Simulation summary

Compound  Space group  System  Functional  Remark  Result  measured
SiO₂  Ima2  at 8 GPa  non-SCC DFTB (tight binding)  -  average volume per atom 12 Å³/atom  SiO2 (P3121) at ambient pressure: volume = 12.58 Å³/atom (diffraction)
Ca5OTe4  I4/mmm  -  DFT (PBEsol)  -  average volume per atom 28 Å³/atom  -
h-WO₃  P6/mmm  -  r2SCAN meta-GGA  -  average volume per atom 15 Å³/atom  volume = 14.99 Å³/atom (diffraction)
CuMg₃O₄  C2/m  -  DFT (PBEsol)  -  net magnetic moment μ 0.1 μ_B/atom  -
CaSrO₂  P6̄m2  +2% uniaxial strain along [1-100], other dimensions held  PBE0@PBE  -  calculated Eg^dir 5.543 eV  -
ThPtPb  P-62m  on the lattice of ThCoPb  r2SCAN meta-GGA  -  density of states N(E) averaged over approximately EF ± 0.2 eV 0.788 states/eV per atom  -
Ga₃Sb₃N₄As₂  Cm  -  PET-OMat-S (machine-learned potential)  -  lowest optical phonon frequency at Γ (imaginary shown as negative) 19.72 1/cm  -
AgCoCa₂  P4/mmm  -  DFT (PBEsol)  -  average volume per atom 21 Å³/atom  -
ZrHfO₄  I4₁/a  +2% biaxial strain in the (001) plane  r2SCAN meta-GGA  -  lattice parameter a 5.167 Å; length of lattice vector c 10.32 Å; ρ 8.040 g/cm3; ⟨dNN⟩ 2.068 Å; d_min(Hf–first shell) 2.060 Å; maximum distance from Hf to its first-shell neighbors 2.060 Å  -
ZrS₂  -  isolated sheet, +0.75% uniaxial strain along a shortest lattice vector  DFT (PBE)  -  ⟨dNN⟩ 2.572 Å; thickness excluding van der Waals radii 2.889 Å; d_min(Zr–first shell) 2.572 Å; maximum distance from Zr to its first-shell neighbors 2.578 Å; transverse in-plane strain ε_trans -0.146 %  -
PdCuSn2  P3m1  -  MACE-MPA-0 (machine-learned potential)  -  stiffness matrix element C44 37.04 GPa; νH 0.371; longitudinal sound speed in the polycrystalline material 3.647 km/s; shear sound speed (polycrystalline) 1.652 km/s; Debye characteristic temperature from elastic data 204.0 K  -
Ga₂CuInO₄  P6̄m2  +0.8% biaxial strain in the (10-10) plane  DFT (PBEsol)  -  E_strain 1.503 meV atom⁻¹; half-trace of the in-plane stress tensor (compression negative) 2.775 GPa  -
PtS₂  P3̄m1  +1.6% uniaxial strain along [1-100]  PBE+D3(BJ)  -  calculated energy gap 0.0 eV  unstrained PtS2 (P-3m1): band gap = 0.95 eV (layer-type structure)
CuAlInO₄  R3m  -  SevenNet-l3i5 (machine-learned potential)  -  average volume per atom 12 Å³/atom  -
RhSb3  Im-3  on the lattice of CoSb3  SCAN  -  calculated Eg^dir 0.226 eV  -
FeSc₂NaO₆  R3̄  -  SevenNet-l3i5 (machine-learned potential)  without LO-TO splitting  highest phonon wavenumber at q = 0 (without LO–TO splitting) 579 1/cm  -